DFT results

- tetragonal KCuO (I4/mmm): HSE06 calculated E_g (direct) 2.984 eV
- cubic Sc (Fm3̄m): PBE+SOC volume 24.7 Å³ per atom [experiment: volume = 23.41 Å³/atom (diffraction)]
- orthorhombic V₆O₇F₅ (Amm2), Amm2 configuration, 43% heteroatomic pairs: HSE06 maximum atom-resolved spin moment 1.644 μ_B
- Ni (Fm-3m): TPSS density of electronic states g(E) within roughly 0.2 eV on either side of the Fermi level 1.556 states/eV per atom, mean Fermi velocity ⟨v_F⟩ 2.951 10⁵ m/s, degree of spin polarisation around E_F -79.26 %, maximum atom-resolved spin moment 0.651 μ_B [experiment: ordered moment = 0.6 μB (for Ni, reduced to saturation at 0 K)]
- BaCaGa4O8 (Imm2): PBE+D3 calculated E_g 3.17 eV
- CuIn2 (R3m): PBEsol density of electronic states g(E) within roughly 0.2 eV on either side of the Fermi level 0.404 states/eV per atom, mean Fermi velocity ⟨v_F⟩ 10.49 10⁵ m/s
- tetragonal perovskite PbVO₃, +0.75% equibiaxial strain in (001): r²SCAN (remark: doubtful) electron effective mass 4.38 m₀
- tetragonal Li₂MnF₆ (P4₂/mnm), -2.4% (001) biaxial strain, out-of-plane dimension fixed: RPBE directional harmonic mean hole mass ⟨1/m_h*⟩⁻¹ 5.990 m₀, maximum atom-resolved spin moment 2.636 μ_B
- Sn5Ge3O8 (Cm): r2SCAN+rVV10 calculated E_g (direct) 1.988 eV
- trigonal Ga₂AlNSb₂ (P3m1): PET-OMat-S (machine-learned potential) (remark: without LO-TO splitting) highest optical phonon frequency at Γ 678 1/cm
- orthorhombic ordered Cd₀.₅Zn₀.₅O (Pmc2₁), ε_[001] = +1%, uniaxial: PBE strain energy E_s 0.406 meV/atom, uniaxial stress (tension positive) 0.994 GPa
- tetragonal CoPt₂NiAl₄ (I4mm), +2% equibiaxial strain in (001): PBEsol net spin moment 0.10 μB per atom
- tetragonal Gd₂PdGa₁₀ (I4/mmm): PBE+U net spin moment 0.00 μB per atom
- ordered GeSe₀.₅Te₀.₅, 2D sheet, under an in-plane biaxial strain of +0.5%: HSE06@PBE calculated E_g 1.02 eV
- trigonal CoAg₃Cu₂Sn₆ (P3̄m1), +3% axial strain along [112̄0] at fixed cross-section: PBEsol average nearest-neighbour interatomic distance 2.652 Å, shortest Cu nearest-neighbour distance 2.436 Å, distance from Cu to its farthest first-shell neighbor 2.785 Å
- C54 TiGe₂ (Fddd): optB88-vdW density of electronic states g(E) within roughly 0.2 eV on either side of the Fermi level 0.359 states/eV per atom
- orthorhombic Si₄C₃Ge (Amm2), ε_[010] = +1.6%, uniaxial: SevenNet-0 (machine-learned potential) volume 12.8 Å³ per atom
- trigonal ordered Cd₀.₅Zn₀.₅S (P3m1), +2.4% (0001) biaxial strain, out-of-plane dimension fixed: PBEsol strain energy E_s 11.00 meV/atom, avg. in-plane stress (+ = tension) 3.123 GPa
- HfSiC2 (Cm), +4.5% shear strain between [010] and [100]: PET-OMAD-S (machine-learned potential) strain energy E_s 5.128 meV/atom, τ 2.737 GPa
- B2 AlRu (Pm-3m): PBE volume 13.6 Å³ per atom [experiment: volume = 13.39 Å³/atom (diffraction)]
- orthorhombic PbSiGe₂ (Pmm2), ε_[100] = -1.6%, uniaxial: PBE+SOC density of electronic states g(E) within roughly 0.2 eV on either side of the Fermi level 0.088 states/eV per atom
- rocksalt CdS: PBE volume 20.7 Å³ per atom [experiment: CdS (F-43m): volume = 24.81 Å³/atom (diffraction)]
- tetragonal Mg₂GeZnS₄ (P4mm): TPSS density of electronic states g(E) within roughly 0.2 eV on either side of the Fermi level 0.040 states/eV per atom
- MoAl2 (Cmmm): r²SCAN unit cell dimension a 4.093 Å, unit-cell edge length b 12.04 Å, cell parameter along the c axis 3.653 Å, D_calc 5.530 g cm⁻³, average nearest-neighbour interatomic distance 2.612 Å